Computed values

formula, space group, case, functional, remark, result, observed
tetragonal Y2HfPt3Si4, No. 115, "V_{Y}^{0} center, simulation box of 30 atoms", r2SCAN, -, mean radial displacement of the defect's first coordination shell (positive outward) -0.003 Å; largest displacement of a host atom 0.113 Å, -
monoclinic Ga2S3, Cc, "Li substituting for Ga (site 1 of 2), 1 in 24", r2SCAN, -, energy of substitution 1.34 eV, -
monoclinic Ba2CaTaO6, No. 12, -, SevenNet-l3i5 (machine-learned potential), -, incompressibility 106 GPa, -
(010)-oriented orthorhombic Ca6Zn5Ga surface, No. 65, 22.9 Å thick, HISS, -, work function 3.09 eV, -
cinnabar (mercury(II) sulfide), -, "Sn_{S} center, 1 in every 12 substituted", MACE-MPA-0 (machine-learned potential), doubtful: it includes the strain energy of another functional's geometry, energy of substitution 0.88 eV, -
triclinic Ba2PdPtS12, No. 2, -, HSE06, -, mass per unit volume 3.312 g/cm^3; ⟨d_NN⟩ 2.216 Å; lattice constant a 7.649 Å; unit-cell edge length b 8.006 Å; unit cell dimension c 8.688 Å; mean Pt–neighbor distance (4 nearest neighbors) 2.340 Å, -
trirutile zinc tantalate, -, -, HSE06, -, calculated largest E_g near the Fermi energy 4.503 eV; calculated highest occupied to lowest unoccupied eigenvalue gap 4.503 eV, ZnTa2O6 (Pbcn): band gap = 4.36 eV
(100)-oriented monoclinic SnSe3 surface, No. 11, 11.2 Å thick, PBEsol, -, calculated lowest direct bandgap 0.393 eV, -
TiGaF5, C2/c, "neutral Ga vacancy, 28-atom cell", DD-PBE0, -, calculated highest occupied to lowest unoccupied eigenvalue gap 3.420 eV; total spin moment per cell 1 Bohr magnetons; largest atomic spin magnetic moment 0.235 Bohr magnetons, -
tetragonal CrPd5Te, No. 123, "S_{Te} center, 1 in every 4 substituted", r2SCAN, not the ground state, lattice constant a 3.982 Å; unit cell dimension c 7.274 Å; mean distance between the dopant and its 8 nearest neighbours 2.552 Å; per-atom volume change ΔV/V_0 -2.152 %, -
orthorhombic dichromium boride (Cr2B), No. 70, -, PBEsol, -, cell volume per atom 9.1 Å³ per atom, Cr2B (I4/mcm): volume = 9.67 Å³/atom (diffraction)
As2OS2, P1, "sheet, 2 layers", PBEsol+D3(BJ), -, calculated lowest direct bandgap 1.674 eV, -
Ta2WMo5N8, P3m1, "Bi substituting for Mo (site 2 of 5), 5% Bi", HSE06, -, density of electronic states g(E) within roughly 0.4 eV on either side of the Fermi level 0.299 states/eV per atom, -
tetragonal calcium dichloride, -, "Na_{Ca} center, 1 in every 8 substituted", r2SCAN, -, lattice constant a 6.416 Å; unit cell dimension c 4.152 Å; mean distance between the dopant and its 6 nearest neighbours 2.780 Å; per-atom volume change ΔV/V_0 0.063 %, -
Ti2Mo2Rh, I4/mmm, "(110) surface, 8.8 Å film", r2SCAN+SOC, -, density of electronic states g(E) within roughly 0.2 eV on either side of the Fermi level 0.744 states/eV per atom, -
orthorhombic SrPtAs2, No. 63, -, BEEF-vdW, -, density of electronic states g(E) within roughly 0.4 eV on either side of the Fermi level 0.342 states/eV per atom, -
YMn2GeSi, -, "film, in (100) orientation,, thickness ~8 Å, Cr replacing the outermost Mn atoms", PBEsol, -, work function 4.25 eV, -
(10-10)-oriented trigonal Zr2Ni4InGa surface, No. 164, 7.2 Å thick, vdW-DF2, -, density of electronic states g(E) within roughly 0.2 eV on either side of the Fermi level 0.753 states/eV per atom, -
monoclinic Zn5Cd3S8, No. 8, -, MACE-MPA-0 (machine-learned potential), -, ZnS–CdS mixing energy (P63mc endmembers as reference) 16.43 meV atom⁻¹, -
tetragonal CoPt6Sn, No. 123, -, PBEsol, -, density of electronic states g(E) within roughly 0.4 eV on either side of the Fermi level 1.005 states/eV per atom; largest atomic spin magnetic moment 2.203 Bohr magnetons, -
Zr4Co, Ibam, "(010) surface, 12.6 Å film", N12, doubtful: it includes the strain energy of another functional's geometry, γ_surf 1.63 J/m2, -
RuCo4Ni, Amm2, "(110) surface, 4.3 Å film", WC, -, work function 4.33 eV, -
(010)-oriented orthorhombic BeCdSe2 surface, No. 26, 20.9 Å thick, r2SCAN+D3(BJ), -, IP 5.66 eV, -
Ba2Bi3SbO8, Cm, -, r2SCAN+D3(BJ), -, cell volume per atom 19.3 Å³ per atom, -
(0001)-oriented trigonal Pt2AuAg3 surface, No. 164, 21.2 Å thick, HSE06, doubtful, density of electronic states g(E) within roughly 0.2 eV on either side of the Fermi level 0.281 states/eV per atom, -
tetragonal Hf2MnRh, No. 123, -, r2SCAN, -, density of electronic states g(E) within roughly 0.4 eV on either side of the Fermi level 0.347 states/eV per atom, -
monoclinic CuAgZnZrSe4, No. 5, -, PBEsol, -, strong-absorption edge at α = 10 × 10⁴ cm⁻¹ 1.806 eV; 589 nm reflectivity 40.72 %; refractive index at a wavelength of 589 nm 4.087; absorption index k at 589 nm 1.304; refractive index at a wavelength of 193 nm 1.926; absorption index k at 193 nm 1.495, -
(10-10)-oriented rhombohedral MgHf2Pt4Zn surface, No. 166, 3.9 Å thick, HSE06, -, density of electronic states g(E) within roughly 0.2 eV on either side of the Fermi level 0.349 states/eV per atom, -
W13Cr3, Amm2, "Ti substituting for W (site 2 of 7), 1 in 26", HSEsol, -, density of electronic states g(E) within roughly 0.4 eV on either side of the Fermi level 0.335 states/eV per atom, -
orthorhombic CrRh, No. 65, -, mBEEF, -, density of electronic states g(E) within roughly 0.2 eV on either side of the Fermi level 0.980 states/eV per atom; average electron speed at the Fermi level 2.828 10⁵ m/s, -
orthorhombic Sn4Ge3Si3, No. 44, -, r2SCAN, -, lattice constant a 4.197 Å; unit-cell edge length b 4.218 Å; unit cell dimension c 29.90 Å, -
cubic InNiBi, No. 216, -, r2SCAN, -, density of electronic states g(E) within roughly 0.2 eV on either side of the Fermi level 0.394 states/eV per atom; average electron speed at the Fermi level 7.799 10⁵ m/s, -